DFT results

At the WC level, Ba3ZrTi2O9 (P4/mmm, tetragonal) ((001) biaxial strain, ε = -3.6%) shows an electron effective mass of 0.56 electron masses.
According to DFT (r2SCAN), YZn (R-3m, rhombohedral) has a bulk modulus of 55 GPa. In the lab, YZn (Pm-3m) shows a bulk modulus of 64.2 GPa (single crystal, from single-crystal elastic constants).
According to DFT (PBEsol), Si3Ge2Sn (P3m1, trigonal) ((0001) biaxial strain, ε = +0.5%) (remark: doubtful: the gap is so narrow that the bands may be crossed or inverted) has a calculated smallest direct gap of 0.116 eV.
At the DFT (PBE) level, LaScAl2O6 (R32, rhombohedral) shows a volume of 10.6 Å³ per atom.
At the DFT (r2SCAN) level, B2 MgY shows a volume of 27.7 Å³ per atom. When it is measured, the volume is 27.20 Å³/atom (diffraction).
According to DFT-LDA, Ti3Hf3C4Si2 (P3m1, trigonal) has a density of states within about 0.4 eV of the Fermi level of 0.285 states/eV per atom.
According to MACE-MPA-0 (machine-learned potential), YInOSe (R3m, rhombohedral) has a volume of 23.5 Å³ per atom.
According to DFT (PBE), B2 cesium chloride ((001) biaxial strain, ε = +1%) has a density of 3.695 g/cm³, a mean distance to the nearest neighbour of 3.663 Å, a shortest distance from Cl to its first shell of neighbours of 3.663 Å, a longest distance from Cl to its first shell of neighbours of 3.663 Å and a strain normal to the (001) plane of -0.315 %. In experiments on unstrained CsCl (CsCl type, Pm-3m), the density is 3.99 g/cm³ (293 K, X-ray density).
At the PBE+rVV10L level, CrFeZnTl (P4mm) (remark: not the ground state) shows a formation energy of 0.47 eV per atom.
At the AM05 level, copper shows a density of states within about 0.2 eV of the Fermi level of 0.296 states/eV per atom, a mean Fermi velocity of 10.99 10⁵ m/s, a shear modulus (Hill average) of 59.99 GPa, a Young's modulus (Hill average) of 160.3 GPa, an elastic constant C11 of 202.8 GPa and an elastic constant C12 of 142.5 GPa. As measured, Cu (Fm-3m) has a shear modulus of 48.3 GPa (fcc), a Young's modulus of 124 GPa (wire), a C11 of 168.3 GPa (fcc) and a C12 of 121.4 GPa (single crystal, 300 K).
According to DFT (r2SCAN), CuZnGaSb2 (Pmmm, orthorhombic) (remark: doubtful) has a density of states at the Fermi level of 0.432 states/eV per atom.
At the MACE-MPA-0 (machine-learned potential) level, BaAl2ZrO6 (P21/m, monoclinic) shows a formation energy of -2.99 eV per atom.
At the DFT (PBE) level, W2Al (P42/mnm) (+1% biaxial strain in the (110) plane) shows a volume of 15.6 Å³ per atom.
According to DFT (PBEsol), a sheet of BiSbTe3 (+3% biaxial strain in its plane) has an ionization energy of 5.33 eV.
According to DFT (PBEsol), CaSrTi2O6 (P4/mmm, tetragonal) has a calculated smallest direct gap of 1.960 eV.
According to DFT-LDA, In3P2As (Pmm2) (+2% biaxial strain in the (001) plane) (remark: doubtful: the result may owe much to the strain of another method's geometry) has a calculated band gap of 0.00 eV.
At the DFT (PBE) level, WSiC2 (P63mc, hexagonal) shows a volume of 11.8 Å³ per atom.
According to DFT (PBE), hafnium carbide (Fm-3m, cubic) (in the TaC lattice) (remark: without LO-TO splitting) has a highest zone-center phonon of 529 cm⁻¹.
According to PBE0@PBE, Ge2SiN4 (Cc, monoclinic) ((001) biaxial strain, ε = -0.75%) has a calculated band gap of 4.98 eV.
At the DFT-LDA level, ordered Hf0.5Zr0.5C (P4/mmm, tetragonal) shows a density of states within about 0.2 eV of the Fermi level of 0.145 states/eV per atom.
According to DFT (PBEsol), Bi2CuSn (Pm, monoclinic) (in the In2CuSn lattice) has a density of states within about 0.2 eV of the Fermi level of 0.513 states/eV per atom.
At the MACE-MPA-0 (machine-learned potential) level, BaCaHf2O6 (P4/mmm, tetragonal) shows a formation energy of -3.46 eV per atom.
According to DFT (PBEsol), SmSbTe (P4/nmm) (+2.25% shear strain between [110] and [001]) has a mean distance to the nearest neighbour of 3.094 Å, a shortest distance from Te to its first shell of neighbours of 3.131 Å and a longest distance from Te to its first shell of neighbours of 3.242 Å.
At the revPBE level, RuAg (Cmmm) shows a density of states within about 0.2 eV of the Fermi level of 1.197 states/eV per atom, a mean Fermi velocity of 4.004 10⁵ m/s, a spin polarisation near the Fermi level of 6.71 % and a largest spin moment on one atom of 0.689 μB.